{"formula": "Heusler Ni₂MnSn", "sg": "Fm3̄m, no. 225", "case": "-0.8% biaxial strain in the (111) plane", "xc": "LDA", "net moment [μB/atom]": 0.92, "observed": "unstrained Ni2MnSn (Fm-3m): saturation moment per atom 1.012 μB (saturation magnetisation)"}
{"formula": "Co₂Ti₄Si₂Ge₃", "sg": "Ibam, no. 72", "xc": "PBE", "net moment [μB/atom]": 0.00}
{"formula": "Ti2CrCN2", "sg": "P-3m1", "xc": "MS2", "net moment [μB/atom]": 0.43}
{"formula": "CrTa2O7", "sg": "Cm", "xc": "r2SCAN", "net moment [μB/atom]": 0.20}